At the r²SCAN level, Ag6 Hf1 Mg3 Ti2 in Cmmm shows an energy of formation of -0.1 eV per atom. In experiments on SrHfO3 (Pnma), the formation enthalpy is -1784 kJ/mol, or -3.697 eV/atom (298 K, Kubaschewski's thermochemical tables). At the r²SCAN level, tetragonal SrHfO3 in I4/mcm shows an energy of formation of -3.7 eV per atom. According to MS2, Co3 Ru1 Y2 in R-3m (remark: doubtful) has an energy of formation of -0.2 eV per atom. At the GGA-PBEsol level, Cl3 F1 Fe1 Tl2 in Immm (remark: not the ground state) shows an energy of formation of -1.1 eV per atom.